How well do first-principles methods describe WS2 (P63/mmc)?

Lattice constant c: calculated: PBE+D3(BJ) 12.13 Å | experiment: 12.323 Å (2H); 12.362 Å (tungstenite)
Formation energy: calculated: r²SCAN+rVV10 -0.971 eV/atom; PBE+D3(BJ) -0.947 eV/atom; vdW-DF -0.918 eV/atom; SevenNet-l3i5+D3(BJ) (machine-learned potential) -0.966 eV/atom; HSE06+D3 -0.911 eV/atom; PET-OMat-S+D3(BJ) (machine-learned potential) -0.951 eV/atom; PET-MAD-S 1.6+D3(BJ) (machine-learned potential) -1.011 eV/atom; rev-vdW-DF2 -0.992 eV/atom; MACE-MPA-0+D3(BJ) (machine-learned potential) -0.957 eV/atom; DFT (LDA) -1.037 eV/atom; PET-OMAD-S+D3(BJ) (machine-learned potential) -1.025 eV/atom | experiment: -259.4 kJ/mol, or -0.8962 eV/atom (formation enthalpy, hexagonal, 298 K)
Direct gap: calculated: GFN1-xTB (tight binding) 2.15 eV; DFT (LDA) 1.81 eV; PBE0 3.01 eV; DFT-PBEsol 1.82 eV; LDA (VWN) 1.81 eV; DFT-r2SCAN 1.96 eV; PBE+SOC 1.62 eV; GLLB-SC 2.18 eV; AM05 1.82 eV; r²SCAN+rVV10 1.91 eV; TASK 2.08 eV; DFT-PBE 1.85 eV; DFT-HSE06 2.35 eV; rSCAN 1.94 eV | experiment: 1.97 eV (smallest direct gap, spectroscopic ellipsometry); 2.0 eV (smallest direct gap, 300 K, A exciton transition energy, exciton binding not added); 1.97 eV (smallest direct gap, roughly, as the A exciton's energy, at an unstated temperature, by spectroscopic ellipsometry, on exfoliated multilayer flakes)
Band gap: calculated: LDA (VWN) 0.80 eV; PBE0@PBE 2.00 eV; GW (G0W0 from PBEsol) 1.34 eV; PBE0 2.10 eV; GW (G0W0 from LDA) 1.35 eV; r²SCAN+D3(BJ)-ATM 1.17 eV; HSE06@PBE 1.34 eV; DFT-r2SCAN 0.99 eV; DFT-PBEsol 0.83 eV; HSE03 1.27 eV; DFT-HSE06 1.42 eV; DFT (LDA) 0.81 eV; vdW-DF-cx 0.90 eV; LDA+SOC 0.76 eV | experiment: 1.4 eV (bulk, indirect)
Volume: calculated: SevenNet-l3i5+D3(BJ) (machine-learned potential) 17.52 Å³/atom; CHGNet 0.3.0+D3(BJ) (machine-learned potential) 17.76 Å³/atom; r²SCAN+D3(BJ) 17.97 Å³/atom; GFN1-xTB (tight binding) 17.08 Å³/atom; vdW-DF-cx 17.66 Å³/atom; DFT (LDA) 17.09 Å³/atom; LDA+SOC 17.15 Å³/atom; PET-OMAD-S+D3(BJ) (machine-learned potential) 16.53 Å³/atom; optB86b-vdW 17.99 Å³/atom; r²SCAN+rVV10 18.06 Å³/atom; rev-vdW-DF2 17.95 Å³/atom; PET-OMat-S+D3(BJ) (machine-learned potential) 17.63 Å³/atom; MACE-MPA-0+D3(BJ) (machine-learned potential) 17.93 Å³/atom; rVV10 18.5 Å³/atom | experiment: 17.68 Å³/atom (diffraction)
Lattice constant a: calculated: PBE+D3(BJ) 3.154 Å | experiment: 3.154 Å (2H)
Highest zone-center phonon (calculated without LO-TO splitting): calculated: vdW-DF-cx 434.3 cm⁻¹; r²SCAN+D3(BJ) 444.4 cm⁻¹; LDA+SOC 440.6 cm⁻¹; optB86b-vdW 433.2 cm⁻¹; DFT (LDA) 443.2 cm⁻¹; PET-MAD-S 1.6+D3(BJ) (machine-learned potential) 424.6 cm⁻¹; optB88-vdW 426.3 cm⁻¹; PBE+D3(BJ) 438.2 cm⁻¹; PET-OMat-S+D3(BJ) (machine-learned potential) 436.1 cm⁻¹; PET-OMAD-S+D3(BJ) (machine-learned potential) 439.5 cm⁻¹; r²SCAN+rVV10 442.5 cm⁻¹; HSE06+D3 471 cm⁻¹; r²SCAN+D3(BJ)-ATM 442.6 cm⁻¹; GFN1-xTB (tight binding) 449.7 cm⁻¹ | experiment: 438 cm⁻¹ (at 300 K, by infrared reflectance, on a pressed pellet)
Bulk modulus: calculated: optB88-vdW 59.53 GPa; SevenNet-l3i5+D3(BJ) (machine-learned potential) 56.62 GPa; GFN1-xTB (tight binding) 63.28 GPa; PET-OMat-S+D3(BJ) (machine-learned potential) 60.56 GPa; DFT (LDA) 61.91 GPa; PBE+D3(BJ) 66.01 GPa; PET-MAD-S 1.6+D3(BJ) (machine-learned potential) 70.75 GPa | experiment: 61 GPa
Density: calculated: HSE06+D3 8.19 g/cm³; PBE+D3(BJ) 7.882 g/cm³ | experiment: 7.5 g/cm³ (hexagonal, 298 K); 7.51 g/cm³; 7.732 g/cm³ (tungstenite, calculated from X-ray cell); 7.73 g/cm³